DFT results

Calculations on ordered SnSe0.75S0.25 in Pm-3m, No. 221 (lattice parameters set to Pb4Se3S values) with optB88-vdW yield an incompressibility of 40 GPa.
With DFT-LDA, we obtain for cubic BaCl2 in Fm-3m, No. 225 (+1.5% strain along [001], no Poisson relaxation) an ε(0) of 7.1. In experiments on unstrained BaCl2 (Pnma), the static permittivity is 11 (anhydrous).
With r2SCAN+D3(BJ), we obtain for ScHO2 in Cmc2_1, No. 36 (P = 6 GPa) (remark: doubtful) a CBM effective mass of 1.65 m₀.
With r2SCAN meta-GGA, we obtain for cubic HfO2 in Fm-3m, No. 225 an incompressibility of 278 GPa. Experimentally, HfO2 (PbCl2 type, Pnma) has a bulk modulus of 340 GPa.
Calculations on WTi3CN3 in P3m1 (+1.5% uniaxial strain along [11-20], other dimensions held) with DFT (PBE) yield a near-Fermi-level density of states (DOS, window half-width ≈ 0.2 eV) of 0.684 states/eV per atom, an elastic strain energy of 3.437 meV per atom and a uniaxial tensile stress (negative in compression) of 7.157 GPa.
With RPBE, we obtain for GaCrP in P-62m a net magnetization of 0.22 μB/atom.
Calculations on Mn3IrN in Pm-3m, No. 221 (+1% (001) biaxial strain) with DFT (PBE) (remark: doubtful) yield a cell volume per atom of 10.8 Å³/atom. Experiment gives unstrained Mn3IrN (Pm-3m) a volume of 11.98 Å³/atom (diffraction).
With LAK, we obtain for a sheet of GeSe a valence band maximum below the vacuum level of 4.16 eV.
With DFT (PBE), we obtain for Ag3NO4 in P-43n, No. 218 a cell volume per atom of 13.0 Å³/atom.
With PET-OMAD-S (machine-learned potential), we obtain for Ag2Cu3NiSn2 in R3m, No. 160 (P = 3 GPa) a cell volume per atom of 14.8 Å³/atom.
With DFT (PBEsol), we obtain for Mn3Ge in Pm-3n, No. 223 a near-Fermi-level density of states (DOS, window half-width ≈ 0.2 eV) of 1.424 states/eV per atom, a spin polarization near EF of 40.58 % and a maximum local spin moment of 0.757 μ_B. In the lab, Mn3Ge (hexagonal, breathing kagome, P63/mmc) shows an ordered moment of 2.2 μB (for Mn, 10 K, polarized neutron diffraction).
Calculations on ordered CuIn0.5Ga0.5O2 in C2/m, No. 12 (P = 7.5 GPa) with MACE-MPA-0 (machine-learned potential) (remark: without LO-TO splitting) yield a top zone-centre optical mode of 657 cm^-1.
With LAK, we obtain for ordered Rb0.5Li0.5CuTe in P-3m1, No. 164 (remark: doubtful: it includes the strain energy of another functional's geometry) a heat of formation of -0.62 eV atom⁻¹.
Calculations on ordered Mg0.25Hg0.75S0.75Se0.25 in Pm, No. 6 (-1% (001) biaxial strain) with SevenNet-0 (machine-learned potential) yield a cell volume per atom of 26.8 Å³/atom.
With PET-OMat-S (machine-learned potential), we obtain for NaAuCl2 in P4/mmm, No. 123 a cell volume per atom of 22.3 Å³/atom.
With HSE06@PBE, we obtain for Al3InN4 in P63mc (+1% biaxial strain in the (0001) plane) a calculated minimum vertical band gap of 3.827 eV.